DFT results

SrO2 (space group Cmcm, #63) ([001] axis strained uniaxially by +2.25%) was studied in HSEsol, where its computed smallest direct gap equals 4.755 eV.

Within HSE06, CdS (space group R3m, #160) is found to have a computed smallest direct gap of 2.168 eV. Experiment gives CdS (P63mc) a band gap of 2.42 eV.